| Crystal | Space group | Functional | Result | observed |
|---|---|---|---|---|
| Si₃B₄O₁₂ | C2 | HSE06 | computed minimum direct band gap 7.72 eV | - |
| BaLa₄Si₃O₁₃ | P-3 | HSE06 | computed minimum direct band gap 6.53 eV | - |
| Sc₂WO₆ | P321 | r2SCANh | computed minimum direct band gap 4.49 eV; computed electronic band gap Eg with SOC included 4.31 eV; volumetric mass density 5.87 g/cm3; formation energy with respect to competing phases -9 meV/atom | - |
| Zn2Ge3Te5 | R3m | HSE06 | computed minimum direct band gap 1.41 eV; computed electronic band gap Eg with SOC included 1.12 eV | - |
| LaInO₃ | P6₃cm | HSE06 | computed minimum direct band gap 3.81 eV; volumetric mass density 6.43 g/cm3 | - |
| Sr3SnI2 | C2/m | HSE06 | computed minimum direct band gap 0.90 eV | - |
| CaY₂ReIrH₁₂ | R3m | r2SCANh | computed minimum direct band gap 2.65 eV; volumetric mass density 5.78 g/cm3; formation energy with respect to competing phases -10 meV/atom | - |
| KInTe₂ | I4/mcm | HSE06 | computed minimum direct band gap 1.99 eV | - |
| ordered CdSb₀.₅As₀.₅ | Pca2₁ | HSE06 | computed minimum direct band gap 0.70 eV | - |
| SrIrO₃ | Cmcm | HSE06 | computed minimum direct band gap 0.76 eV | - |
| GaGe2Si2As | P212121 | r2SCANh | computed minimum direct band gap 2.08 eV; computed electronic band gap Eg with SOC included 1.74 eV; volumetric mass density 4.28 g/cm3; formation energy with respect to competing phases 84 meV/atom | - |
| TiSn₂O₄ | P4₂/mbc | r2SCAN+rVV10 | computed minimum direct band gap 1.23 eV | band gap 1.5 eV (powder, surface photovoltage spectroscopy) |
| K2NiF6 | P63mc | HSE06 | computed minimum direct band gap 4.62 eV | - |
| Be₃BrCl₅ | Pna2₁ | HSE06+D3 | computed minimum direct band gap 7.53 eV; volumetric mass density 2.34 g/cm3; formation energy with respect to competing phases 13 meV/atom | - |
| VO₂F | Cmc2₁ | r2SCAN+U | computed minimum direct band gap 1.70 eV | - |
| Sc(OCN)(OH)₂ | Ima2 | HSE06 | computed minimum direct band gap 5.22 eV; volumetric mass density 1.89 g/cm3; formation energy with respect to competing phases 168 meV/atom | - |
| RuW₂Te₄ | P-1 | HSE06 | computed minimum direct band gap 0.58 eV | - |
| Pb₂MoO₄ | Pc | r2SCAN+U | computed minimum direct band gap 1.14 eV; computed electronic band gap Eg with SOC included 0.95 eV | - |
| LiInSe₂ | Pna2₁ | HSE06 | computed minimum direct band gap 2.66 eV | band gap 2.8 eV (295 K, optical absorption) |
| KAgTe | P63/mmc | HSE06 | computed minimum direct band gap 1.42 eV | - |
| NaTaSe2 | P63/mmc | HSE06 | computed minimum direct band gap 1.70 eV; volumetric mass density 7.49 g/cm3; formation energy with respect to competing phases -9 meV/atom | - |
| CsNaY₃(O₂)F₉ | P1 | HSE06 | computed minimum direct band gap 6.70 eV | - |
| PbNb₂O₆ | Pbcn | HSE06 | computed minimum direct band gap 4.29 eV | - |
| Ba2Si3O8 | P21 | HSE06 | computed minimum direct band gap 6.28 eV | - |